Calculated properties

rhombohedral strontium dithionate (SrS2O6) (space group R-3m, #166) by r2SCAN meta-GGA (remark: without LO-TO splitting) => ω_max(Γ) 1254 1/cm
Zr2TiO6 (space group P42/mnm) by HSE06 hybrid DFT (remark: without LO-TO splitting) => ω_max(Γ) 801 1/cm
Ba3Sc2IrO9 (space group P-3m1) by r2SCAN meta-GGA (remark: without LO-TO splitting) => ω_max(Γ) 771 1/cm
monoclinic Ti3Mn5GeO18 (space group Cm, #8) by PBEsol+U (remark: without LO-TO splitting) => ω_max(Γ) 793 1/cm
NaSbSe2 (space group R-3m) by r2SCAN meta-GGA (remark: without LO-TO splitting) => ω_max(Γ) 192 1/cm
trigonal ZnLi2SeS (space group P3m1, #156) by r2SCAN meta-GGA (remark: without LO-TO splitting) => ω_max(Γ) 414 1/cm
monoclinic ZnI2Cl (space group C2, #5) by r2SCANh (remark: without LO-TO splitting) => ω_max(Γ) 277 1/cm
monoclinic lithium metavanadate (LiVO3) (space group P21/c, #14) by r2SCAN meta-GGA (remark: without LO-TO splitting) => ω_max(Γ) 1037 1/cm
cubic ordered Mg0.75Hg0.25Te (space group P-43m, #215) by HSEsol (remark: without LO-TO splitting) => ω_max(Γ) 271 1/cm
LiF (space group Fm-3m) by r2SCAN meta-GGA (remark: without LO-TO splitting) => ω_max(Γ) 319 1/cm; vs observed: highest zone-centre phonon = 305.2 cm⁻¹
Tl3In3Se2S4 (space group C2/m) by r2SCAN meta-GGA (remark: without LO-TO splitting) => ω_max(Γ) 268 1/cm
Mg3NiO4 (space group Pm-3m) by r2SCAN+U (remark: without LO-TO splitting) => ω_max(Γ) 537 1/cm
monoclinic LuRbF4 (space group P21/c, #14) by r2SCAN meta-GGA (remark: without LO-TO splitting) => ω_max(Γ) 523 1/cm
SrCl2F4 (space group Fddd) by PBE0 (remark: without LO-TO splitting) => ω_max(Γ) 511 1/cm
Zr11VO24 (space group P1) by r2SCAN+U (remark: without LO-TO splitting) => ω_max(Γ) 772 1/cm
orthorhombic WYO4 (space group Cmmm, #65) by r2SCAN+U (remark: without LO-TO splitting) => ω_max(Γ) 828 1/cm
triclinic ordered Ba0.5Ca0.5O2 (space group P-1, #2) by PBE0 (remark: without LO-TO splitting) => ω_max(Γ) 995 1/cm
cubic TiGaLaBaO6 (space group F-43m, #216) by r2SCANh (remark: without LO-TO splitting) => ω_max(Γ) 794 1/cm
orthorhombic Lu2Li3RbO5 (space group Cmcm, #63) by HSE06 hybrid DFT (remark: without LO-TO splitting) => ω_max(Γ) 657 1/cm
tetragonal Ti2DyLaO5S2 (space group I4mm, #107) by r2SCAN meta-GGA (remark: without LO-TO splitting) => ω_max(Γ) 886 1/cm
CaTaNbO6 (space group P3) by r2SCANh (remark: without LO-TO splitting) => ω_max(Γ) 786 1/cm
triclinic Sc(C2H3O2)(OCN)F (space group P1, #1) by HSE06 hybrid DFT (remark: without LO-TO splitting) => ω_max(Γ) 3193 1/cm
monoclinic PaSr2P3 (space group C2/m, #12) by r2SCAN+rVV10 (remark: without LO-TO splitting) => ω_max(Γ) 306 1/cm
ZnAlON (space group I41md) by r2SCANh (remark: without LO-TO splitting) => ω_max(Γ) 672 1/cm
DyNbO4 (space group I41/a) by r2SCAN meta-GGA (remark: without LO-TO splitting) => ω_max(Γ) 801 1/cm
monoclinic HfSi2O6 (space group C2/c, #15) by r2SCAN meta-GGA (remark: without LO-TO splitting) => ω_max(Γ) 1114 1/cm
rhombohedral LAO (space group R-3c, #167) by r2SCANh (remark: without LO-TO splitting) => ω_max(Γ) 778 1/cm
CaAu2O4 (space group I41/a) by r2SCANh (remark: without LO-TO splitting) => ω_max(Γ) 651 1/cm
orthorhombic ordered In0.4Al0.6As (space group Cmc21, #36) by r2SCANh (remark: without LO-TO splitting) => ω_max(Γ) 358 1/cm
orthorhombic scandium niobate (ScNbO4) (space group P21212, #18) by r2SCAN meta-GGA (remark: without LO-TO splitting) => ω_max(Γ) 816 1/cm
BeAl2HfN4 (space group Pc) by r2SCAN meta-GGA (remark: without LO-TO splitting) => ω_max(Γ) 829 1/cm
trigonal lanthanum oxytelluride (La2O2Te) (space group P-3m1, #164) by r2SCAN meta-GGA (remark: without LO-TO splitting) => ω_max(Γ) 387 1/cm